Within PET-MAD-S 1.6 (machine-learned potential), Ga2AlN3 [P3m1] (-0.8% biaxial strain in the (10-10) plane) is found to have a total energy per atom referenced to zero strain of 1.717 meV/atom and an avg. in-plane stress (+ = tension) of -3.182 GPa.
Within PET-OMAD-S (machine-learned potential), wurtzite aluminium phosphide (-2% strain applied along the [1-100] axis) is found to have a minimum optical phonon frequency ω_min at the Γ point (imaginary modes negative) of 95.00 cm^-1.
A two-dimensional crystal of V4SSeTe6 was studied in LDA, where its mean density of states in a window of roughly ±0.2 eV centred on EF equals 0.860 states/eV per atom, its spin polarization near the Fermi level equals -6.31 % and its maximum spin magnetic moment on a single atom equals 0.401 μB.
As measured, Au3Zn (Cmce) has a volume of 16.26 Å³/atom (diffraction). Au3Zn [R-3m] was studied in PET-OMat-S (machine-learned potential), where its average volume per atom equals 17 Å3/atom.
Within revPBE, WC-type zirconium monotelluride ((0001) in-plane biaxial strain of +1.5%) is found to have a ⟨vF⟩ of 2.867 10⁵ m/s.
trigonal TaWS2Se2 [P3m1] (2 GPa) was studied in PBE+D3(BJ), where its mean density of states in a window of roughly ±0.2 eV centred on EF equals 0.433 states/eV per atom.
Within PBEsol, monoclinic ordered Hf0.5Zr0.5Se2 [Pc] ((010) in-plane biaxial strain of -2%) is found to have a calculated Eg (direct) of 0.733 eV.
trigonal CoPd3Cu2Sn6 [P-3m1] was studied in MACE-MPA-0 (machine-learned potential), where its average volume per atom equals 20 Å3/atom.
tetragonal ordered EuCd0.5Zn0.5 [P4/mmm] (2 GPa) was studied in r2SCAN, where its maximum spin magnetic moment on a single atom equals 6.504 μB.
Within HSE06@PBE, monoclinic In4Ga4SSe7 [Pm] (uniaxial ε_[010] = +2.4%, ε⊥ = 0) is found to have a calculated VBM–CBM gap of 1.0 eV.
Within LDA, rhombohedral GeTi3O8 [R3m] ((0001) in-plane biaxial strain of +3.6%) is found to have an average volume per atom of 23 Å3/atom.
beta-TaNO [P2_1/c] (-1.2% strain applied along the [001] axis) was studied in r2SCAN, where its total energy per atom referenced to zero strain equals 2.199 meV/atom and its uniaxial stress (tension positive) equals -5.157 GPa.
Within MACE-MPA-0 (machine-learned potential), tetragonal MgCdZn2O4 [I4/mmm] is found to have a ΔHf of -1.6 eV/atom.
Within PBEsol, monoclinic FePt2Ni [P2/m] (at the lattice parameters of FeCo2Ni) is found to have a net spin moment of 0.9 μB per atom.
AlNbO4 [Pbcn] (-1.2% biaxial strain in the (001) plane) was studied in SevenNet-0 (machine-learned potential), where its average volume per atom equals 10 Å3/atom.
Within PBE, HoNi8Ge3 [C2/c] is found to have a ΔHf of -0.4 eV/atom.